Simulation summary

## Ge3Si (space group P-4m2), uniaxial strain ∥ [100]: +0.75%
GGA-PBE results
cell volume per atom: 23.1 Å³/atom

## Ga5AlAs6 (space group Cm), under biaxial strain of +0.75% in the (001) plane
GGA-PBE results
remark: doubtful: the gap is so narrow that the bands may be inverted
electron effective mass: 0.02 mₑ

## FePI (space group Pmn21), +2% uniaxial strain along [010], other dimensions held
GGA-PBEsol results
energy difference ΔE with respect to the unstrained lattice: 2.549 meV/atom
tension-positive uniaxial stress: 2.378 GPa

## ScB3N4 (space group Pmm2)
PBE+D3(BJ) results
cell volume per atom: 10.6 Å³/atom

## W2SSe3 (space group P-3m1)
GGA-PBE results
remark: doubtful: it includes the strain energy of another functional's geometry
E_form: -0.60 eV atom⁻¹

## Mg13Ni12Al4 (space group I-43m)
GGA-PBE results
E_form: -0.11 eV atom⁻¹

## rock-salt AlN
LAK results
cell volume per atom: 8.2 Å³/atom
measured: AlN (P63mc): volume = 10.43 Å³/atom (diffraction)

## HoCr12B6 (space group R-3m)
GGA-PBE results
E_form: -0.14 eV atom⁻¹

## PrMn3C2 (space group P6/mmm)
GGA-PBE results
remark: doubtful
cell volume per atom: 10.8 Å³/atom

## rock-salt ScN (space group Fm-3m), at 15 GPa
rSCAN results
cell volume per atom: 10.7 Å³/atom
measured: ScN (Fm-3m) at ambient pressure: volume = 10.94 Å³/atom (diffraction)

## SnVS2Se2, nanosheet
HSE06 hybrid DFT results
maximum spin magnetic moment on a single atom: 1.344 μ_B

## WMoO6 (space group P4mm), under biaxial strain of -1% in the (001) plane
GGA-PBEsol results
energy difference ΔE with respect to the unstrained lattice: 3.920 meV/atom
mean biaxial stress (tension positive): -4.236 GPa